OFR2 predicts that Al4 Co2 Ni1 Rh1 in R-3m, no. 166 (remark: doubtful: it includes the strain energy of another functional's geometry) has a formation energy per atom of -0.71 eV/atom. optB86b-vdW predicts that BaSrAg8Zn2 in P-6m2 (remark: doubtful: it includes the strain energy of another functional's geometry) has a formation energy per atom of -0.19 eV/atom. r2SCAN predicts that ordered Cd0.8Hg0.2Te in I-4m2, no. 119 has a formation energy per atom of -0.49 eV/atom. r2SCAN predicts that Pu1 Rh9 Ta2 in P-3m1, no. 164 has a formation energy per atom of -0.59 eV/atom. MS0 predicts that Cd3 Se5 Te1 Zn3 in Cm, no. 8 (remark: doubtful: it includes the strain energy of another functional's geometry) has a formation energy per atom of -0.60 eV/atom. optB88-vdW predicts that a 2D form of Mo1 O11 Ta2 W1 in R3m, no. 160 (1 monolayer) has a formation energy per atom of -2.61 eV/atom. HSE06 gives D1a WNi4 (remark: doubtful: it includes the strain energy of another functional's geometry) a formation energy per atom of 0.06 eV/atom. PBEsol gives K3Rb5Pd4S4Se4 in P1 a formation energy per atom of -0.90 eV/atom. MS-PBEl predicts that Pt1 Si1 in I4/mcm, no. 140 (remark: doubtful: it includes the strain energy of another functional's geometry) has a formation energy per atom of -0.55 eV/atom. As measured, Pt1 Si1 (Pnma) has a formation enthalpy of -120 kJ/mol (298.15 K). r2SCAN predicts that Cs3RbLi2Sb2 in Pm has a formation energy per atom of -0.62 eV/atom. LDA gives Fe1 Nb2 Ni1 Sn2 in I-42d, no. 122 a formation energy per atom of -0.30 eV/atom. HSE06 gives F8 Sn2 Zr1 in C2/m, no. 12 (remark: doubtful: it includes the strain energy of another functional's geometry) a formation energy per atom of -3.03 eV/atom. PET-OMat-S (machine-learned potential) gives As1 Mn1 Ru2 in Fm-3m, no. 225 a formation energy per atom of -0.11 eV/atom. r2SCAN-L predicts that Ge1 O6 Si1 Sn1 in P312, no. 149 (remark: doubtful: it includes the strain energy of another functional's geometry) has a formation energy per atom of -2.07 eV/atom. MS2 predicts that ordered Hf0.8Zr0.2Se2 in C2/m, no. 12 (remark: doubtful: it includes the strain energy of another functional's geometry) has a formation energy per atom of -1.38 eV/atom. HSE06 predicts that Ba1 Cd1 Cs2 S4 Zn1 in Cm, no. 8 has a formation energy per atom of -1.31 eV/atom. SCAN+rVV10 gives Al1 B1 Hg1 O6 Sn1 in R3, no. 146 a formation energy per atom of -1.96 eV/atom. r2SCAN+D3(BJ)-ATM predicts that Al4 Ir5 W1 in P4/mmm, no. 123 has a formation energy per atom of -0.88 eV/atom. WC predicts that N1 O1 Zr6 in P312, no. 149 (remark: doubtful: it includes the strain energy of another functional's geometry) has a formation energy per atom of -1.32 eV/atom. OFR2 predicts that ζ-Ti4N3 (remark: doubtful: it includes the strain energy of another functional's geometry) has a formation energy per atom of -1.79 eV/atom. mBEEF gives NiCu4Ag2Zn in P4/mmm (remark: doubtful: it includes the strain energy of another functional's geometry) a formation energy per atom of 0.07 eV/atom. SCAN predicts that U4B3C5 in Pmm2 (remark: doubtful: it includes the strain energy of another functional's geometry) has a formation energy per atom of -0.31 eV/atom. N12 gives Si1 Sn1 Zr3 in Cmmm, no. 65 a formation energy per atom of -0.88 eV/atom. r2SCAN+D3(BJ)-ATM predicts that monoclinic Sr2SiO4 has a formation energy per atom of -3.35 eV/atom. Experimentally, Sr2SiO4 (P21/c) has a formation enthalpy of -2329 kJ/mol (monoclinic). PBEsol+D3(BJ) gives BaAu2GeTe4 in I222 (remark: doubtful: it includes the strain energy of another functional's geometry) a formation energy per atom of -0.31 eV/atom. r2SCAN predicts that Au3 Ca2 Zn6 in P-62m, no. 189 has a formation energy per atom of -0.43 eV/atom. r2SCAN gives MnGaSn in I4/mmm (remark: doubtful) a formation energy per atom of -0.09 eV/atom. PET-OMat-S (machine-learned potential) gives Mg1 Rh2 Si1 in Cmcm, no. 63 a formation energy per atom of -0.73 eV/atom. vdW-DF2 gives ordered W0.5Mo0.5SeTe in C2/m, no. 12 a formation energy per atom of -0.24 eV/atom. r2SCAN+SOC gives Hg2 Mg1 S1 Se2 in Cmc21, no. 36 (remark: doubtful: it includes the strain energy of another functional's geometry) a formation energy per atom of -0.69 eV/atom. SCAN gives Ba1 Ir1 O2 Pt1 S4 in C2, no. 5 (remark: doubtful: it includes the strain energy of another functional's geometry) a formation energy per atom of -0.88 eV/atom. r2SCAN-L predicts that Rh1 Ti2 in I4/mmm, no. 139 (remark: doubtful: it includes the strain energy of another functional's geometry) has a formation energy per atom of -0.62 eV/atom.